monoclinic PbSn9 (C2, no. 5), at 1 GPa by DFT (PBEsol) -> Fermi-level density of states 0.448 states/eV per atom
orthorhombic RbCaBr2I (Pmma, no. 51), at the lattice parameters of CsCaBr2I by AM05 -> calculated minimum direct band gap 3.748 eV
Mn2FePt9 (P4/mmm) by r2SCAN+rVV10 -> magnetization M 1.16 μ_B/atom
tetragonal Sr2MnO3Cl (P4/nmm, no. 129), ferromagnetic configuration by DFT-LDA -> mean atomic volume 14.7 Å3/atom [lab value: Sr2MnO3Cl (P4/nmm): volume 15.54 Å³/atom (diffraction)]
monoclinic PdNiSi2 (P2_1, no. 4), -1% (010) biaxial strain by DFT (PBE) -> cell parameter a 4.486 angstrom, b 5.002 angstrom, unit-cell edge length c 4.654 angstrom, ρ 7.042 g/cm^3, average nearest-neighbor distance 2.416 angstrom, min. Pd–1NN distance 2.435 angstrom
rutile VO2 (P4_2/mnm, no. 136) by DFT (PBEsol) -> mean atomic volume 9.6 Å3/atom [lab value: volume 9.77 Å³/atom (diffraction)]
GaAlN2 (P3m1) by r2SCAN meta-GGA (remark: without LO-TO splitting) -> highest phonon wavenumber at q = 0 (without LO–TO splitting) 723 cm^-1
trigonal HfTe2 (P-3m1, no. 164) by optB88-vdW -> wavenumber of the lowest-lying optical phonon at the Brillouin zone centre (negative if imaginary) 76.22 cm^-1
monoclinic Ta2Nb4AsP5 (Cm, no. 8) by r2SCAN meta-GGA -> min. Ta–1NN distance 2.528 angstrom, maximum distance from Ta to its first-shell neighbors 2.604 angstrom
tetragonal ordered In0.6Ga0.4P (I-4m2, no. 119), uniaxially strained by +1.2% along [100] by PET-MAD-S 1.6 (machine-learned potential) -> mean atomic volume 23.6 Å3/atom
chalcopyrite MgSiN2 (I-42d) by vdW-DF-cx -> formation energy per atom -1.42 eV/atom
orthorhombic Ca3PBi (Pmm2, no. 25) by HSE06 hybrid DFT -> calculated bandgap energy 0.00 eV
MoSSe, two-dimensional structure by MACE-MPA-0 (machine-learned potential) -> mean in-plane stiffness (2D Young's modulus) 86.99 N/m
orthorhombic HfCoNiSi2 (F222, no. 22), I-4m2-ordered by DFT (PBEsol) -> near-Fermi-level density of states (DOS, window half-width ≈ 0.4 eV) 0.603 states/eV per atom, spin polarisation near the Fermi level -0.63 %, maximum site-projected spin moment 0.529 Bohr magnetons
cryolite-type Na3ScCl6, -1.6% (001) biaxial strain by HSE06 hybrid DFT -> calculated bandgap energy 5.68 eV
cubic Ca2Ta2O7 (Fd-3m, no. 227) by DFT (PBEsol) -> ρ 6.521 g/cm^3, average nearest-neighbor distance 2.049 angstrom, cell parameter a 10.41 angstrom, avg. NN distance at the Ca site (2 neighbors) 2.254 angstrom [lab value: a = 10.42 Å (pyrochlore)]
trigonal K3NaCr2O8, uniaxially strained by -3% along [0001] by DFT-LDA -> E_strain 4.194 meV/atom, uniaxial stress σ (positive in tension) -3.246 GPa
tetragonal Pb2ZrNbO6 (P4/mmm, no. 123), uniaxially strained by +1.2% along [100] by PET-OMAD-S (machine-learned potential) -> mean atomic volume 13.7 Å3/atom
cubic AuSn (Pm-3m, no. 221) by DFT (PBE) -> near-Fermi-level density of states (DOS, window half-width ≈ 0.2 eV) 0.435 states/eV per atom, average electron speed at the Fermi level 12.39 10⁵ m/s, Hill-averaged shear modulus GH 6.16 GPa, aggregate Young's modulus Y (VRH) 17.99 GPa, relative energy E_rel (reference: P63/mmc structure) 143.1 meV/atom [lab value: AuSn (δ, P63/mmc): Young's modulus 71 GPa (bulk specimen, resonance)]
tetragonal perovskite BaTiO3, at 2.5 GPa by MS2 -> electron band mass 0.66 m_0 [lab value: BaTiO3 (P4mm) at ambient pressure: electron mass 6.5 m_e]
4H-GaSe, +1% strain along [11-20], no Poisson relaxation by rev-vdW-DF2 -> calculated minimum direct band gap 0.577 eV [lab value: GaSe (P63mc): band gap 2.3 eV (film, 3 layers, 77 K, scanning tunnelling spectroscopy)]
tetragonal ordered Ga0.6Al0.4N (I-4m2, no. 119), uniaxially strained by +1% along [100] by DFT (PBE) -> E_strain 0.863 meV/atom, uniaxial stress σ (positive in tension) 2.664 GPa
dwornikite (H2NiSO5), uniaxially strained by +1% along [001] by SevenNet-0 (machine-learned potential) -> mean atomic volume 9.9 Å3/atom [lab value: unstrained H2NiSO5 (C2/c): volume 9.53 Å³/atom (diffraction)]
RbKNb2O6 (P4/mmm), -0.8% uniaxial strain along [001] by r2SCAN meta-GGA -> mean ε_trans 0.137 %